Calculated properties

RPBE predicts that TaPd2 (Immm, no. 71) (axes a < b < c) has a lattice constant a of 2.925 Å, a lattice constant b of 3.884 Å and a lattice constant c of 8.567 Å. Experimentally, it has a = 2.896, b = 3.79, c = 8.397 Å (diffraction, on the paper's own axes).

HSE06 predicts that ZrO2 (polar orthorhombic Pca2₁) doped with Ni on 9.38% of the cation sublattice and charge-balanced by vacancies on 4.69% of O sites (stress-free, one quasi-random Zr29Ni3O61 cell) (remark: not checked against measurements) has a lattice constant a of 5.220 Å, a lattice constant b of 5.070 Å and a lattice constant c of 5.085 Å.

r2SCAN+rVV10 gives the 180° domain wall on (11-20) in wurtzite Al0.667Sc0.167Ga0.167N (the armchair inversion boundary, one random arrangement of 240 sites) a lattice constant a (of a single domain) of 3.188 Å and a lattice constant c (of a single domain) of 5.051 Å.

r²SCAN gives Ta2N (P-31m, no. 162) a lattice constant a of 5.297 Å and a lattice constant c of 4.936 Å. Experiment gives Ta2N (P-31m) a = 5.285, c = 4.919 Å.

PBEsol predicts that wz-AlN with a cation-site Lu concentration of 8.33% ((0001) film at +2% biaxial strain, one quasi-random Al44Lu4N48 cell) (remark: not checked against measurements) has a lattice constant a of 3.228 Å and a lattice constant c of 4.935 Å.

r2SCAN+rVV10 gives HfO2 (polar orthorhombic Pca2₁) doped with Ca on 6.25% of the cation sublattice and charge-balanced by vacancies on 3.12% of O sites ((111) film at +2% biaxial strain, one quasi-random Hf30Ca2O62 cell) (remark: not checked against measurements) a lattice constant a of 5.279 Å, a lattice constant b of 5.065 Å and a lattice constant c of 5.117 Å.

PBEsol gives Si-alloyed polar Pca2₁ HfO2 with Si on 6.25% of cation sites ((001) film at +1% biaxial strain, one quasi-random Hf30Si2O64 cell) (remark: not checked against measurements; the polar phase is strongly distorted) a lattice constant a of 5.317 Å, a lattice constant b of 5.038 Å and a lattice constant c of 4.994 Å.

PBEsol predicts that polar orthorhombic (Pca21) HfO2 with Ce on 6.25% of the cation sites ((111) film at -2% biaxial strain, one quasi-random Hf30Ce2O64 cell) (remark: not checked against measurements) has a lattice constant a of 5.196 Å, a lattice constant b of 5.015 Å and a lattice constant c of 5.047 Å.

LDA gives AlN in the flat-layer P6_3/mmc-type hexagonal structure (planarity imposed), with Zn on 6.25% and Mo on 2.08% of cation sites (stress-free, one quasi-random Al44Zn3MoN48 cell) (remark: not checked against measurements) a lattice constant a of 3.283 Å and a lattice constant c of 4.157 Å.

LDA predicts that wz-AlN with a cation-site Y concentration of 16.7% ((0001) film at -2% biaxial strain, one quasi-random Al40Y8N48 cell) (remark: not checked against measurements) has a lattice constant a of 3.142 Å and a lattice constant c of 5.118 Å.

r²SCAN predicts that h-BN-like Ga0.75Sc0.25N with 2.08% B substitution on the cation sublattice, layers constrained to be planar (stress-free, one quasi-random Ga35Sc12BN48 cell) (remark: not checked against measurements) has a lattice constant a of 3.393 Å and a lattice constant c of 4.646 Å.

r2SCAN+rVV10 gives cubic zinc-blende AlN with 25% of the cations substituted by Zn and 25% by Hf (stress-free, one quasi-random Al24Zn12Hf12N48 cell) (remark: not checked against measurements) a lattice constant a of 4.558 Å.